{"compound": "TiSc2O5", "space_group": "Cmc2_1", "method": "r²SCAN0", "mean atomic volume [Å³ per atom]": 12.3}
{"compound": "YMg2Fe9", "space_group": "R-3m", "method": "r²SCAN", "mean atomic volume [Å³ per atom]": 14.7}
{"compound": "NiPr3Si3", "space_group": "Imm2", "method": "r²SCAN", "mean atomic volume [Å³ per atom]": 22.8}
{"compound": "Sc3YO6", "space_group": "Ia-3", "method": "r²SCAN", "mean atomic volume [Å³ per atom]": 12.6}
{"compound": "MgFeC2O6", "space_group": "R-3", "method": "r²SCAN", "mean atomic volume [Å³ per atom]": 9.5}
{"compound": "CoHPO3·H2O", "space_group": "Pca21", "method": "r²SCAN+U+rVV10", "mean atomic volume [Å³ per atom]": 9.8, "measured": "volume 10.02 Å³/atom (diffraction)"}
{"compound": "AgPtO2", "space_group": "P2/m", "method": "r²SCAN", "mean atomic volume [Å³ per atom]": 13.6}
{"compound": "FeTaP", "space_group": "Pnma", "method": "r²SCAN", "mean atomic volume [Å³ per atom]": 12.4}
{"compound": "alpha-lithium magnesium nitride", "space_group": "F-43m", "method": "r²SCAN", "mean atomic volume [Å³ per atom]": 10.2}
{"compound": "MoTeSe", "space_group": "P-3m1", "method": "r²SCAN+rVV10", "mean atomic volume [Å³ per atom]": 23.1}
{"compound": "ZnIrF6", "space_group": "R-3", "method": "r²SCAN", "mean atomic volume [Å³ per atom]": 12.4}
{"compound": "V2TiC3", "space_group": "C2/m", "method": "r²SCAN", "mean atomic volume [Å³ per atom]": 9.3}
{"compound": "manganese(II) tetrafluoroborate", "space_group": "Pnma", "method": "r²SCAN+U", "mean atomic volume [Å³ per atom]": 11.5, "measured": "volume 11.58 Å³/atom (diffraction)"}
{"compound": "AlTa7N8", "space_group": "Fm-3m", "method": "r²SCAN", "mean atomic volume [Å³ per atom]": 10.4}
{"compound": "barium zinc oxysulfide", "space_group": "Cmcm", "method": "r²SCANh", "mean atomic volume [Å³ per atom]": 19.5, "measured": "volume 19.47 Å³/atom (240 K, diffraction)"}
{"compound": "Ca3Ge", "space_group": "Pm-3m", "method": "r²SCAN", "mean atomic volume [Å³ per atom]": 28.4}
{"compound": "BaCaVO9P2", "space_group": "P2_1/c", "method": "r²SCAN+U", "mean atomic volume [Å³ per atom]": 13.1, "measured": "volume 13.03 Å³/atom (diffraction)"}
{"compound": "TaNiO4", "space_group": "I4_1md", "method": "r²SCAN+U", "mean atomic volume [Å³ per atom]": 10.7}
{"compound": "RuInBa2O6", "space_group": "P-3m1", "method": "r²SCAN", "mean atomic volume [Å³ per atom]": 14.4, "measured": "volume 14.34 Å³/atom (diffraction)"}
{"compound": "InFe2Sc6", "space_group": "Immm", "method": "r²SCAN", "mean atomic volume [Å³ per atom]": 21.0}
{"compound": "delafossite AgFeO2", "space_group": "R-3m", "method": "r²SCAN+U", "mean atomic volume [Å³ per atom]": 12.5, "measured": "volume 12.39 Å³/atom (diffraction)"}
{"compound": "BaTeS3", "space_group": "Pnma", "method": "r²SCAN", "mean atomic volume [Å³ per atom]": 29.1}
{"compound": "Mo2Zr Laves phase", "method": "r²SCAN", "mean atomic volume [Å³ per atom]": 18.2, "measured": "volume 18.20 Å³/atom (diffraction)"}
{"compound": "Nb2LiO5", "space_group": "Cc", "method": "r²SCAN", "mean atomic volume [Å³ per atom]": 11.6}
{"compound": "GaFe3Si2", "space_group": "P2_12_12_1", "method": "r²SCAN", "mean atomic volume [Å³ per atom]": 11.6}
{"compound": "MgMnTi2O6", "space_group": "R3", "method": "r²SCAN+U", "mean atomic volume [Å³ per atom]": 10.6}
{"compound": "ordered Sc0.125Al0.875N", "space_group": "Cm", "method": "r²SCAN", "mean atomic volume [Å³ per atom]": 10.9}
{"compound": "CoSeO3·H2O", "space_group": "P2_1/c", "method": "r²SCAN+U+rVV10", "mean atomic volume [Å³ per atom]": 10.8}
{"compound": "brenkite (Ca2CO3F2)", "method": "r²SCAN", "mean atomic volume [Å³ per atom]": 11.7, "measured": "volume 11.82 Å³/atom (diffraction)"}
{"compound": "ScCu3Ga2", "space_group": "P6/mmm", "method": "r²SCAN", "mean atomic volume [Å³ per atom]": 14.8}
{"compound": "SrLiN", "space_group": "P4_2/mmc", "method": "r²SCAN", "mean atomic volume [Å³ per atom]": 18.0}
{"compound": "Zn3NaCsO4", "space_group": "Cm", "method": "r²SCAN", "mean atomic volume [Å³ per atom]": 14.2}